Simulation summary

Q: What does PBEsol give for Ca2FeCo3Si2P2 in C2 (-2.4% biaxial strain in the (001) plane)?
A: The computed band gap is 0.00 eV.

Task: estimate the HSE06 result for ZnTlAlSe2STe in P1.
Answer: computed band gap 1.57 eV

Q: What does LDA give for trigonal BaCaZn2Sn2 in P-3m1?
A: The computed band gap is 0.00 eV.

Q: What does HSE06 give for rhombohedral ThCdNAs in R-3m (-1.5% uniaxial strain parallel to [11-20])?
A: The computed band gap is 0.95 eV.

Q: What does BLYP give for rhombohedral Ba2MgN6C6O6 in R-3?
A: The computed band gap is 4.33 eV.

Q: What does HSE06 give for orthorhombic Y2Au2Sn in Immm?
A: The computed band gap is 0.00 eV.

Q: What does r2SCAN-L give for FePt3B2 in Fmm2?
A: The computed band gap is 0.00 eV.

Task: estimate the HSE06 result for hexagonal Ni2PdSn in P63/mmc.
Answer: computed band gap 0.00 eV

Q: What does r2SCAN+D3(BJ)-ATM give for monoclinic Ga4N3P in Cm?
A: The computed band gap is 0.00 eV.

Task: estimate the HSE06 result for orthorhombic InAl4N5 in Imm2 ((001)-plane biaxial strain: -2%).
Answer: computed band gap 3.43 eV
Experimentally, Al0.8In0.2N (alloy, P63mc) has a band gap of 4.24 eV (film, along c, 300 K, spectroscopic ellipsometry).

Q: What does mTASK give for half-Heusler ScPdSb in F-43m (+1.5% biaxial strain in the (001) plane)?
A: The computed band gap is 0.34 eV.
In experiments on unstrained ScPdSb (F-43m), the band gap is 0.23 eV.

Task: estimate the B1WC result for Zn6ZrO8 in Fm-3m.
Answer: computed band gap 2.64 eV

Task: estimate the HSE06 result for triclinic YZr4O9 in P1 (under an applied pressure of 10 GPa).
Answer: computed band gap 0.00 eV

Task: estimate the HSE06 result for orthorhombic Ta4Pd5Au in Cmmm.
Answer: computed band gap 0.00 eV

Q: What does LDA give for orthorhombic AgAlS2 in Pna21?
A: The computed band gap is 1.98 eV.
Measurements on AgAlS2 (chalcopyrite, I-42d) find a band gap of 3.13 eV.

Q: What does HISS give for La2Ni3Ga in P-6m2?
A: The computed band gap is 0.00 eV.

Task: estimate the HSE06 result for monoclinic Ba3Sr3P3ICl2 in Cm (-3.6% biaxial strain in (001), no Poisson relaxation).
Answer: computed band gap 1.89 eV

Task: estimate the HSE06 result for rhombohedral NaLuPoTe in R-3m (superlattice, 2/2 stacking).
Answer: computed band gap 1.75 eV

Q: What does r2SCAN+D3(BJ) give for triclinic Sb2SnSe5 in P1?
A: The computed band gap is 1.58 eV.

Q: What does PBEsol+SOC give for tetragonal Ag4SnSb in P4/mmm ((110)-plane biaxial strain: +1%)?
A: The computed band gap is 0.00 eV.

Q: What does HSE06 give for Cd3Al2O6 in I4/mmm (at 6 GPa)?
A: The computed band gap is 1.53 eV.

Q: What does HISS give for Cs2GeS3 in C2/m?
A: The computed band gap is 4.01 eV.

Task: estimate the HSE06+D3 result for trigonal HgGaTeI in P3m1.
Answer: computed band gap 1.55 eV

Q: What does SG4 give for monoclinic Cd2Hg2SeS2Te in Pm?
A: The computed band gap is 0.00 eV.

Q: What does DD-r2SCANH give for monoclinic MgH4O2Br2 in C2/m (keeping the MgH4O2I2 lattice)?
A: The computed band gap is 7.49 eV.

Q: What does HSE06 give for cubic Si3P4 in Fd-3m?
A: The computed band gap is 0.00 eV.

Task: estimate the PBEsol result for orthorhombic Al2PAs in Pmc21.
Answer: computed band gap 1.56 eV

Q: What does r2SCAN give for rock-salt AlN ((110)-plane biaxial strain: -1%)?
A: The computed band gap is 5.45 eV.
As measured, unstrained AlN (wurtzite, P63mc) has a band gap of 6.2 eV (300 K, direct).

Task: estimate the r2SCAN result for cubic NaAgSe in F-43m.
Answer: computed band gap 0.53 eV

Task: estimate the HSE06 result for rhombohedral Ga7As2Sb5 in R3m (keeping the In7As2Sb5 lattice).
Answer: computed band gap 0.00 eV

Task: estimate the GW (G₀W₀@r2SCAN) result for orthorhombic ScGaAlN3 in Imm2 (under an applied pressure of 2.5 GPa).
Answer: computed band gap 3.10 eV

Q: What does optB88-vdW give for tetragonal V3S2 in I4/mmm (keeping the Ta3S2 lattice)?
A: The computed band gap is 0.00 eV.